Calculated properties

We ran PBEsol on the (001) surface of MgZr (P4/nmm) (9.5 Å film) and found that its calculated E<sub>gap</sub> is 0.00 eV.
We ran PET-MAD-S 1.6 (machine-learned potential) on a neutral Te antisite on the S site (Te<sub>S</sub>) in S1 Se1 Te2 Zn4 (I-4) (32-atom supercell, referenced to the pure elements) and found that its ΔE<sub>f</sub> is 0.93 eV.
We ran PET-OMat-S (machine-learned potential) on the (10-10) surface of BaPd2Au (R-3m) (5.3 Å film) and found that its E<sub>surf</sub> is 0.84 J/m^2.
When a neutral Al antisite on the Fe site (Al<sub>Fe</sub>) (site 2 of 2) in Al1 Fe6 Ge1 (P-6m2) (24-atom supercell, referenced to the pure elements) is calculated with r²SCAN+rVV10, the ΔE<sub>f</sub> is -0.01 eV.
We ran r2SCAN on Ge-site Sn (Sn<sub>Ge</sub>) in Ge1 Pd1 Pt2 (Fmmm) (1 in every 8 substituted) and found that its electronic DOS in a window of about ±0.4 eV centered on the Fermi energy is 0.317 states/eV per atom.
We ran rVV10 on a sheet of Bi2Sb4STe8 (Cm) (2 layers) and found that its energy of cleavage is 0.42 J/m^2.
We ran r2SCAN on Ga-site Si (Si<sub>Ga</sub>) in Au1 Ga2 Se4 (P-42m) (1 in every 8 substituted) and found that its electronic DOS in a window of about ±0.4 eV centered on the Fermi energy is 0.417 states/eV per atom.
We ran r2SCAN on neutral interstitial O (O<sub>i</sub>) in Co1 Pt5 (Amm2) (cell size N<sub>atoms</sub> = 36) and found that its greatest distance moved by any host atom is 0.500 Å.
We ran r2SCAN on the Bi2 Br2 Mg1 Mn1 S4(110) surface (C2/m) (11.1 Å slab) (remark: not the ground state) and found that its magnetic moment is 0.50 μB per atom.
We ran r2SCAN on Mg1 O3 Ru1 (P6<sub>3</sub>22) and found that its elastic-constant Debye temperature T<sub>D</sub> is 547.6 K.
When the (10-10) surface of La3BiSe2 (P-3m1) (11.4 Å film) is calculated with LDA (remark: doubtful: it includes the strain energy of another functional's geometry), the E<sub>surf</sub> is 1.10 J/m^2.
We ran r²SCAN+rVV10 on the As1 In2 P1(100) surface (Pca2<sub>1</sub>) (10.9 Å slab) and found that its E<sub>vac</sub> − E<sub>CBM</sub> is 4.38 eV.
We ran HSE06 on Co1 Ni2 Si4 V2 (I4mm) and found that its electronic DOS in a window of about ±0.2 eV centered on the Fermi energy is 0.339 states/eV per atom.
When the Ba3 Sr1(11-20) surface (P-6m2) (6.4 Å slab) is calculated with HSEsol (remark: doubtful: it includes the strain energy of another functional's geometry), the E<sub>surf</sub> is 0.36 J/m^2.
We ran r2SCAN on C-site N (N<sub>C</sub>) (site 3 of 5) in C5 Nb1 Si3 Ta1 (P3m1) (with 6.67% nitrogen) and found that its electronic DOS in a window of about ±0.4 eV centered on the Fermi energy is 0.239 states/eV per atom.
We ran LDA on a two-dimensional (2D) nanosheet of In1 Sb5 Se4 Te5 (Cm) (1 ML) (remark: doubtful) and found that its average electron effective mass is 0.14 m_e.
When Sr9Sn3O2 (P-3m1) is calculated with BEEF-vdW (remark: doubtful: it includes the strain energy of another functional's geometry), the formation energy per atom is -1.20 eV/atom.
When the (101) surface of SmCo2Si2 (I4/mmm) (10.8 Å film) is calculated with PBEsol, the mean distance to the closest neighbouring atom is 2.355 Å, the slab thickness d between the centres of the outermost atoms is 9.902 Å and the shortest nearest-neighbor distance is 2.137 Å.
We ran optB88-vdW on a thin (11-20)-oriented layer of Al1 Sr1 (slab thickness of about 9 Å) and found that its electronic DOS in a window of about ±0.2 eV centered on the Fermi energy is 1.042 states/eV per atom.
We ran N12 on the Au1 Ru1 Ta1(110) surface (I4mm) (7.0 Å slab) and found that its E<sub>surf</sub> is 2.05 J/m^2.
When the red lead(100) surface (Pbam) (17.0 Å slab) is calculated with PBEsol, the calculated lowest direct bandgap is 1.407 eV.
We ran PBEsol+DMFT on a neutral Mo vacancy in Ta2MoN3 (P-62m) (36-atom cell) and found that its largest paramagnetic-state d-shell local moment at long times is 0.226 μB and its instantaneous d-shell moment (maximum over sites) is 1.766 μB.
When PdPt3Ni6 (Pm) is calculated with r2SCAN, the formation energy per atom is -0.07 eV/atom.
We ran PBEsol on Ca3 Sr1 Zn2 (P4mm) and found that its electronic DOS in a window of about ±0.2 eV centered on the Fermi energy is 0.779 states/eV per atom, its G<sub>VRH</sub> is 16.02 GPa, its VRH-averaged elastic modulus E is 39.53 GPa, its elastic constant C<sub>11</sub> is 50.20 GPa, its elastic constant C<sub>12</sub> is 10.08 GPa and its elastic constant C<sub>13</sub> is 16.87 GPa.
When Hf3 N1 (P6<sub>3</sub>22) is calculated with PBEsol, the electronic DOS in a window of about ±0.2 eV centered on the Fermi energy is 0.420 states/eV per atom, the G<sub>VRH</sub> is 83.35 GPa, the VRH-averaged elastic modulus E is 213.7 GPa, the elastic constant C<sub>11</sub> is 270.0 GPa, the elastic constant C<sub>12</sub> is 116.7 GPa and the elastic constant C<sub>13</sub> is 99.23 GPa.
When the iridium pernitride(001) surface (P2<sub>1</sub>/c) (4.6 Å slab) is calculated with MACE-MPA-0 (machine-learned potential) (remark: doubtful), the E<sub>surf</sub> is 0.57 J/m^2.
When La4 O12 Ti3 (R-3) is measured, the band gap is 3.95 eV (powder, diffuse reflectance onset). When La4 O12 Ti3 (R-3) is calculated with DD-PBE0, the calculated largest eigenvalue gap in the neighborhood of the Fermi level is 4.759 eV and the calculated electronic gap between occupied and empty levels is 4.759 eV.
When the Sn1 Ti2 V1(110) surface (P4/mmm) (9.3 Å slab) is calculated with HSE03, the electronic DOS in a window of about ±0.2 eV centered on the Fermi energy is 0.931 states/eV per atom.
Measurements on Li1 Mg1 Pd1 Sn1 (F-43m) find a volume of 16.54 Å³/atom (diffraction). When Li1 Mg1 Pd1 Sn1 (F-43m) is calculated with PBEsol, the volume is 16.6 A^3/atom.
When a neutral missing Si atom (v<sub>Si</sub>) (site 8 of 8) in C1 Ge1 Si2 (Cm) (cell size N<sub>atoms</sub> = 48) is calculated with HSE12s, the electronic DOS in a window of about ±0.4 eV centered on the Fermi energy is 0.114 states/eV per atom.
We ran HSE06 on a neutral missing Cd atom (v<sub>Cd</sub>) in Cd1 Hg1 Te4 Zn2 (Amm2) (32-atom supercell, referenced to the pure elements) (remark: doubtful: it includes the strain energy of another functional's geometry) and found that its ΔE<sub>f</sub> is 3.16 eV.
When merenskyite (palladium ditelluride) is calculated with M11-L, the electronic DOS in a window of about ±0.4 eV centered on the Fermi energy is 0.447 states/eV per atom.